Within r²SCAN, the (1 1 0) surface plane of Ti₂Ni₂AlBi [I4̄2d, #122] (6.2 Å thick film) is found to have a WF of 4.11 eV.
Mg substituting for Sb (site 2 of 3) in a sheet of BiSb3SeTe5 (1 in 6) was studied in r²SCAN (remark: doubtful), where its WF equals 5.36 eV.
The (110) surface of Rh8Ni [I4/mmm] (22.5 Å film) was studied in r²SCAN, where its WF equals 5.12 eV.
Within MS-B86bl, the (1 1 0) surface plane of In₂SbTe [P4/mmm, #123] (6.1 Å thick film) is found to have a WF of 4.51 eV.
The (1 0 0) surface plane of SrPtGa₃ [I4mm, #107] (8.7 Å thick film) was studied in GGA-PBEsol, where its WF equals 3.87 eV.
Within DFT-LDA, a freestanding sheet of CdI2-type titanium ditelluride (N = 3 layers) is found to have a WF of 5.12 eV. In the lab, TiTe2 (1T-CdI2 type, P-3m1) shows a work function of 5.5 eV ((001) face, very-low-energy electron diffraction).
The (1 0 0) surface plane of Ti₂Ag₃ [P4/nmm, #129] (5.0 Å thick film) was studied in r²SCAN (remark: doubtful), where its WF equals 3.68 eV.
Within GGA-PBEsol, the (101̄1) surface plane of Ir₄Rh [R3̄m, #166] (7.0 Å thick film) is found to have a WF of 5.30 eV.
Within HSE06+D3(BJ), a freestanding sheet of Mo₃VSe₇Te [Cm, #8] (1L) (remark: doubtful) is found to have a WF of 5.69 eV.
Within HSE, the (1 0 1) surface plane of Fe₅Co₄Ni [P4/m, #83] (10.3 Å thick film) is found to have a WF of 3.97 eV.
The (100) surface of La4BBrCl4 [C2/m] (8.6 Å film) was studied in HSE, where its WF equals 2.74 eV.
Within HSE, the (1 1 0) surface plane of RuCo₂Al₃ [P4/mmm, #123] (6.1 Å thick film) (remark: doubtful: the cells may be in different spin or electronic states, so their differences needn't come from the stated change) is found to have a WF of 4.74 eV.
Within r²SCAN, the (1 1 0) surface plane of palladium silicide [Fm3̄m, #225] (12.0 Å thick film) is found to have a WF of 4.82 eV. As measured, Pd2Si (P-62m) has a work function of 5.1 eV.
A (101)-cut slab of Mg₃AuAg₂ (thickness ≈ 9 Å, indexed as {310} in the underlying cubic cell, Cd substituted for the outermost Ag) was studied in GGA-PBEsol, where its WF equals 3.71 eV.
Within HSE, a neutral missing S atom in a sheet of manganese disulfide (supercell of 36 atoms) (remark: doubtful) is found to have a WF of 6.12 eV.
The (1 1 1) surface plane of tricopper silicide [Pm3̄m, #221] (8.3 Å thick film) was studied in HSE03, where its WF equals 4.88 eV.
Within r²SCAN, the (1 1 1) surface plane of delta-titanium hydride [Fm3̄m, #225] (12.6 Å thick film) is found to have a WF of 4.08 eV.
A (101̄0)-cut slab of Zr₆VGa₂ (ca. 13 Å thick, in the ordered crystal's own setting, outermost Ga sites occupied by Sn) was studied in HSE, where its WF equals 3.82 eV.
Within GGA-PBEsol, a (11-20) film of PdSe2 (about 8 Å thick, with Pt for the outermost Pd) is found to have a WF of 5.09 eV.
The (110) surface of HfIrSn [F-43m] (4.5 Å film) was studied in r2SCAN+SOC, where its WF equals 4.31 eV.
A sheet of NbFeSe2 [P21/c] (1 layer) was studied in rVV10, where its WF equals 4.74 eV.
The (1 0 0) surface plane of La₃GaSi [P2₁/m, #11] (13.7 Å thick film) was studied in MS-PBEl, where its WF equals 3.86 eV.
Within HSE, the (1 1 0) surface plane of MgZrZn₂ [P4/mmm, #123] (10.9 Å thick film) is found to have a WF of 3.84 eV.
Within HISS+SOC, a (112̄0)-cut slab of BaSrPtSi (ca. 11 Å thick, in the ordered crystal's own setting, outermost Ba sites occupied by K) is found to have a WF of 2.63 eV.